{"formula": "hexagonal TaNbN2(10-10)", "sg": "No. 189", "case": "10.3 Å thick", "xc": "r2SCAN", "surface energy [J m-2]": 3.32}
{"formula": "monoclinic TiV2MoSi2", "sg": "No. 6", "xc": "HSE06", "electronic DOS in a window of about ±0.4 eV centered on the Fermi energy [states/eV per atom]": 0.465}
{"formula": "Cr2O3", "sg": "Immm", "case": "(010) surface, 3.9 Å film", "xc": "SOGGA", "remark": "not the ground state", "surface energy [J m-2]": 1.04}
{"formula": "hexagonal Ta2WMoS8", "sg": "No. 187", "case": "Nb replacing W, 1 in every 4 substituted", "xc": "vdW-DF-cx", "remark": "doubtful: it includes the strain energy of another functional's geometry", "substitutional energy [eV]": -0.89}
{"formula": "rhombohedral MgYCoCu3", "sg": "No. 160", "xc": "PBEsol+DMFT", "largest long-lived d-shell local moment in the paramagnetic state [μ_B]": 0.272, "largest unscreened (instantaneous) d-shell local moment [μ_B]": 1.424, "quasiparticle mass renormalization": 1.210}
{"formula": "monoclinic La4H8Br3Cl", "sg": "No. 6", "xc": "HSE06+D3", "D_calc [g cm⁻³]": 4.724, "average nearest-neighbor distance [Å]": 2.510, "lattice parameter a [Å]": 6.947, "unit cell dimension b [Å]": 4.013, "unit-cell edge length c [Å]": 10.82, "conventional unit cell angle β [degrees]": 102.3}
{"formula": "trigonal NaIrS2", "sg": "No. 164", "xc": "r2SCAN", "formation enthalpy [eV atom⁻¹]": -0.88}
{"formula": "orthorhombic PbZrF6(1 1 0)", "sg": "No. 67", "case": "6.2 Å thick", "xc": "r2SCAN", "surface energy [J m-2]": 0.38}
{"formula": "triclinic Y2ZnSn", "sg": "No. 2", "case": "In replacing Sn, 1 in every 8 substituted", "xc": "HSE06", "electronic DOS in a window of about ±0.4 eV centered on the Fermi energy [states/eV per atom]": 0.700}
{"formula": "orthorhombic Hf4FeCu3", "sg": "No. 47", "case": "Pd replacing Cu (next to 4 Cu, 2 Fe and 8 Hf), 1 in every 12 substituted", "xc": "r2SCAN", "remark": "doubtful: the cells may differ in a second way, such as a distortion that only some of them made, so their differences needn't come from the stated change", "electronic DOS in a window of about ±0.4 eV centered on the Fermi energy [states/eV per atom]": 0.714}
{"formula": "tetragonal AgInSe2(1 1 0)", "case": "8.6 Å thick", "xc": "r2SCAN", "average nearest-neighbor distance [Å]": 2.565, "slab thickness d between the centres of the outermost atoms [Å]": 7.502, "smallest interatomic separation [Å]": 2.496}
{"formula": "monoclinic K2Mn3S4", "sg": "No. 13", "case": "neutral native K interstitial, 36-site supercell", "xc": "r²SCAN+rVV10", "remark": "not the ground state", "total spin magnetic moment of the cell [μ_B]": 59, "maximum local spin moment [μ_B]": 4.337}
{"formula": "monoclinic FeCr2Se4", "sg": "No. 12", "xc": "OFR2", "electronic DOS in a window of about ±0.2 eV centered on the Fermi energy [states/eV per atom]": 0.411, "electron spin polarization in an energy window around EF [%]": 95.24, "maximum local spin moment [μ_B]": 2.989, "experiment": "ordered moment = 3.4 μB (monoclinic, for Fe, neutron diffraction)"}
{"formula": "trigonal PdNi2InSb(11-20)", "sg": "No. 156", "case": "8.4 Å thick", "xc": "HSE06", "work function [eV]": 4.68}
{"formula": "tetragonal Ca2Pt3CuGa4", "sg": "No. 115", "case": "Sc replacing Ca, 1 in every 8 substituted", "xc": "r²SCAN+SOC", "remark": "doubtful: it includes the strain energy of another functional's geometry", "substitutional energy [eV]": 0.27}
{"formula": "tetragonal SrHN(1 1 0)", "sg": "No. 107", "case": "15.9 Å thick", "xc": "PET-MAD-S 1.6+D3(BJ) (machine-learned potential)", "surface energy [J m-2]": 0.34}
{"formula": "rhombohedral SiBiTe3", "sg": "No. 148", "case": "freestanding sheet, 3-layer-thick film", "xc": "MS1", "computed energy gap [eV]": 1.19, "experiment": "bulk SiBiTe3 (R-3): band gap = 0.25 eV (infrared absorption edge)"}
{"formula": "tetragonal PdAu6Cu", "sg": "No. 123", "case": "neutral Cu-on-Pd antisite, 32-site supercell", "xc": "r2SCAN", "electronic DOS in a window of about ±0.4 eV centered on the Fermi energy [states/eV per atom]": 0.290}
{"formula": "orthorhombic VPd4Cu3", "sg": "No. 51", "case": "Nb replacing vanadium, 1 in every 4 substituted", "xc": "r2SCAN", "electron spin polarization in an energy window around EF [%]": 31.36, "maximum local spin moment [μ_B]": 1.881}
{"formula": "monoclinic Nb6Mo5Co", "sg": "No. 12", "case": "neutral Co-on-Nb antisite (next to 1 Co and 7 Mo), 24-site supercell", "xc": "r2SCAN", "average outward movement of the atoms coordinating the defect site [Å]": -0.030, "maximum host-atom displacement [Å]": 0.046}
{"formula": "rhombohedral CaPS3", "sg": "No. 148", "case": "neutral P-on-S antisite, 40-site supercell", "xc": "LDA", "total spin magnetic moment of the cell [μ_B]": 1, "maximum local spin moment [μ_B]": 0.719}
{"formula": "tetragonal Cr8Rh", "sg": "No. 139", "xc": "HSE06", "computed energy gap [eV]": 0.00}
{"formula": "hexagonal GaAl5(11-20)", "sg": "No. 187", "case": "5.7 Å thick", "xc": "HSE06", "computed energy gap [eV]": 0.00}
{"formula": "monoclinic ScCoTiSi2(0 1 0)", "sg": "No. 12", "case": "5.8 Å thick", "xc": "HSE03", "computed energy gap [eV]": 0.00}